First-principles data

PET-OMat-S (machine-learned potential) run on ordered Hg0.5Zn0.5Te (P3m1, #156) finished: formation energy = -0.29 eV per atom
GGA-PBEsol run on TaNb9 (P4/mmm), +2% biaxial strain in the (001) plane finished: mean in-plane stress, positive in tension = 4.234 GPa
r2SCAN+D3(BJ) run on Mo2ReSnS8 (Pm, #6) finished: calculated band gap = 0.00 eV
HSE run on Ti3Ir (Immm, #71) finished: volume = 15.5 Å³ per atom; vs lab value: Ti3Ir (Pm-3n): volume 15.71 Å³/atom (diffraction)
GGA-PBEsol run on PbZn4S2Te3 (Cm, #8) finished: hole mass (harmonic mean over directions) = 0.954 m_e
PBEsol+DMFT run on PtNi4 (Immm, #71) finished: largest lasting moment of a d shell in the paramagnet = 0.370 μB, largest instantaneous moment of a d shell = 1.054 μB, mass enhancement of the quasiparticles = 2.135
vdW-DF-cx run on FeHfF6 (R-3, #148) finished: density of states within about 0.2 eV of the Fermi level = 0.928 states/eV per atom, spin polarisation near the Fermi level = -100 %, largest spin moment on one atom = 3.661 μB
GGA-PBEsol run on InB2NAsP (Pm) (remark: doubtful: the gap is so narrow that the bands may be crossed or inverted) finished: calculated smallest direct gap = 0.077 eV
SevenNet-l3i5 (machine-learned potential) run on PdAu2In4 (R-3m, #166) finished: shear modulus (Hill average) = 11.02 GPa, Young's modulus (Hill average) = 31.37 GPa, elastic constant C11 = 76.79 GPa, elastic constant C12 = 62.09 GPa, elastic constant C13 = 60.44 GPa, elastic constant C33 = 98.00 GPa
HSE run on TiCuSi (P63/mmc, #194) finished: formation energy = -0.50 eV per atom
r²SCAN run on Ta2CoZn (P4/mmm) finished: calculated band gap = 0.00 eV
r2SCAN+rVV10 run on C18H14O2S2 (P-1, #2) finished: calculated smallest direct gap = 1.188 eV
HISS run on PbGe3SSe3 (Cm, #8), -2.25% uniaxial strain along [010] finished: calculated smallest direct gap = 1.115 eV, energy relative to the unstrained cell = 1.951 meV/atom, uniaxial stress, positive in tension = -1.071 GPa
r²SCAN run on fct CoPt, -0.75% biaxial strain in the (001) plane finished: calculated band gap = 0.00 eV; vs lab value: unstrained CoPt (phase not stated): band gap 0 eV (metallic, no gap)
vdW-DF run on Zn3Ge (Pmmn), on the lattice of Cu3Ge finished: density of states within about 0.4 eV of the Fermi level = 0.267 states/eV per atom
SevenNet-l3i5 (machine-learned potential) run on Ti4FeAl2O (P-3m1, #164) (remark: without LO-TO splitting) finished: highest zone-center phonon = 320 cm⁻¹